First-principles data

Pd3 Sn4 (space group C2/m, no. 12) | MACE-MPA-0 (machine-learned potential) | ΔH_f: -0.47 eV per atom
Sr2GeSe4 (space group Ama2), -2.25% biaxial strain in the (001) plane | PBEsol | calculated lowest direct band-gap energy E_dir: 1.522 eV; vs experiment: unstrained Sr2GeSe4 (Ama2): band gap = 2.0 eV (optical)
Ca1 Co2 Si2 (space group I4/mmm, no. 139), +1% strain applied along the [110] axis | PBEsol | calculated energy gap: 0.00 eV
ordered Si0.5Sn0.5 (space group P6_3mc, no. 186), +1% equibiaxial strain in (0001) | GFN1-xTB (tight binding) (remark: without LO-TO splitting) | maximum zone-center phonon frequency (no LO-TO splitting): 355 cm^-1
Pb3 Sn1 Te4 (space group C2/m, no. 12) | HSE06 | calculated energy gap: 0.87 eV
Al3 In3 P2 Sb4 (space group P3m1, no. 156) | PBEsol (remark: without LO-TO splitting) | maximum zone-center phonon frequency (no LO-TO splitting): 409 cm^-1
Fe3 N1 (space group P6_322, no. 182) | OFR2 | net spin moment: 1.53 μB/atom; vs experiment: saturation moment per atom = 1.5 μB (ε)
B-V2O5 (space group C2/c) | r2SCAN+D3(BJ) | V/N: 10.1 Å3/atom; vs experiment: V2O5 (Pmmn): volume = 12.91 Å³/atom (diffraction)
ZnHgSi2O6 (space group R3) | SevenNet-l3i5+D3(BJ) (machine-learned potential) | V/N: 9.2 Å3/atom
Al5 In1 (space group Pmmm, no. 47) | HSE06 | calculated energy gap: 0.00 eV
Au3 P1 S4 (space group I-42m, no. 121) | PBEsol (remark: without LO-TO splitting) | maximum zone-center phonon frequency (no LO-TO splitting): 421 cm^-1
In3Ni2 (space group Immm) | HSE06 | ΔH_f: -0.03 eV per atom; vs experiment: In3Ni2 (P-3m1): formation enthalpy = -103.6 kJ/mol (298.15 K, experimental value quoted from Schmid)
LiCuAl2S4 (space group I-4) | PBEsol | orientationally averaged effective hole mass (harmonic average): 1.084 m_0 | modulus of rigidity (Hill average): 28.21 GPa | Hill Young's modulus E_H: 74.28 GPa | stiffness matrix element C11: 89.85 GPa | stiffness matrix element C12: 52.40 GPa
Sc4Rh4TeS3 (space group P-43m) | PBEsol | polycrystalline shear wave velocity: 2.474 km/s | Debye temperature (elastic): 318.6 K
As2 La1 O8 Sb1 (space group I-4, no. 82) | LDA (remark: doubtful: the cell and its end members may not have kept one structure) | excess enthalpy over a mechanical mixture of I41/a LaAsO4 and I41/a SbAsO4: 6.538 meV per atom
ordered MgPbSe1.5Te0.5 (space group Cm, no. 8) | PBEsol | bulk modulus B: 34 GPa
Nb1 O8 Sc1 Zr2 (space group I-4, no. 82) | HSE06 | V/N: 11.0 Å3/atom
ordered Ga0.2Al0.8As (space group Imm2, no. 44) | GFN1-xTB (tight binding) | V/N: 22.1 Å3/atom
C1 Hf6 N1 O1 (space group P312, no. 149), ε = -4.5% along [1-100], all other strain components zero | PBEsol | lowest optical phonon frequency at Γ (imaginary shown as negative): 90.29 cm^-1
ordered Ge0.1Si0.9 (space group R3m, no. 160) | HSE06 | V/N: 20.4 Å3/atom
N1 P1 Sr2 (space group Cm, no. 8) | r²SCAN | V/N: 26.8 Å3/atom
Cd1 Na1 O2 Tl1 (space group C2/m, no. 12) | HSE06 (remark: without LO-TO splitting) | maximum zone-center phonon frequency (no LO-TO splitting): 511 cm^-1
ordered Sn0.25Si0.75O2 (space group Pmmm, no. 47) | r²SCAN | conduction-band effective mass: 0.38 m_0
Br5 Cs2 Mo1 O1 (space group I4mm, no. 107) | mBEEF | ΔH_f: -1.62 eV per atom